Simulation summary

Q: What does DFT (PBEsol) give for SnSiO4 (space group P2) (-1.6% biaxial strain in the (100) plane)?
A: The longest Si–X distance (X = first-shell neighbor) is 1.661 Å and the relative change in the (100) interplanar spacing is 1.092 %.

Q: What does PET-OMAD-S (machine-learned potential) give for orthorhombic BaHfPt2 (space group #38)?
A: The bulk elastic modulus is 67 GPa.

Task: estimate the DFT-LDA result for orthorhombic TiWCu6 (space group #25).
Answer: electronic density of states near the Fermi level (within about 0.2 eV) 0.400 states/eV per atom

Task: estimate the DFT-LDA result for CuGaS2 (space group R-3m) (+3% biaxial strain in the (0001) plane, other dimensions held).
Answer: electronic density of states near the Fermi level (within about 0.2 eV) 0.390 states/eV per atom, mean Fermi speed 4.108 10⁵ m/s, strain energy Es 20.28 meV atom⁻¹ and average of the two in-plane principal stresses (tension taken as positive) 6.578 GPa

Task: estimate the DFT (PBEsol) result for theta-tantalum nitride ([0001] axis strained uniaxially by +1.2%).
Answer: atomic volume 11 Å³/atom
As measured, unstrained TaN (P-6m2) has a volume of 10.78 Å³/atom (diffraction).

Q: What does PBE+U give for monoclinic V2Mn2InO10 (space group #12)?
A: The cell parameter a is 12.33 Å, the b-axis lattice constant is 3.708 Å, the lattice parameter c is 10.04 Å and the β angle of the conventional unit cell is 123.3 deg.

Task: estimate the rVV10 result for orthorhombic Ta2VC3 (space group #71) ((100) in-plane biaxial strain of -2.4%).
Answer: electronic density of states near the Fermi level (within about 0.2 eV) 0.425 states/eV per atom

Q: What does PET-OMat-S (machine-learned potential) give for tetragonal SnSiGe2 (space group #115) (remark: without LO-TO splitting)?
A: The highest-frequency Γ mode without LO–TO splitting is 349 1/cm.

Task: estimate the DFT (PBEsol) result for trigonal Cu4S2SeTe (space group #156).
Answer: average nearest-neighbor distance ⟨dNN⟩ 2.269 Å, cell parameter a 3.667 Å, lattice parameter c 13.17 Å and avg. NN distance at the Cu site (4 neighbors) 2.337 Å

Q: What does DFT-LDA give for hexagonal ZrSiC2 (space group #187)?
A: The formation energy is 0.5 eV/atom.

Task: estimate the r2SCAN meta-GGA result for rock-salt HfN (space group Fm-3m) (-2.4% biaxial strain in the (001) plane).
Answer: electronic density of states near the Fermi level (within about 0.2 eV) 0.285 states/eV per atom, mean Fermi speed 11.30 10⁵ m/s, strain energy Es 31.12 meV atom⁻¹ and average of the two in-plane principal stresses (tension taken as positive) -19.13 GPa

Q: What does PBE+D3(BJ) give for trigonal VSnS4 (space group #164)?
A: The density is 4.195 g/cm³, the average nearest-neighbor distance ⟨dNN⟩ is 2.471 Å, the cell parameter a is 3.476 Å, the lattice parameter c is 11.27 Å and the avg. NN distance at the V site (6 neighbors) is 2.408 Å.

Q: What does PBE+D3(BJ) give for In8Te2Se3S3 (space group Pm)?
A: The hole effective mass (harmonic mean over directions) is 0.171 m0.

Task: estimate the r2SCAN meta-GGA result for rhombohedral ScInN2 (space group #166).
Answer: atomic volume 12 Å³/atom

Task: estimate the DFT-LDA result for rhombohedral GeS (germanium monosulfide) (space group #160) ((0001) in-plane biaxial strain of -0.75%).
Answer: relative change in the (0001) interplanar spacing 0.804 %

Q: What does SevenNet-l3i5 (machine-learned potential) give for tetragonal CrN (chromium nitride) (space group #139) ((001) in-plane biaxial strain of +1%)?
A: The strain energy Es is 0.506 meV atom⁻¹ and the average of the two in-plane principal stresses (tension taken as positive) is 0.955 GPa.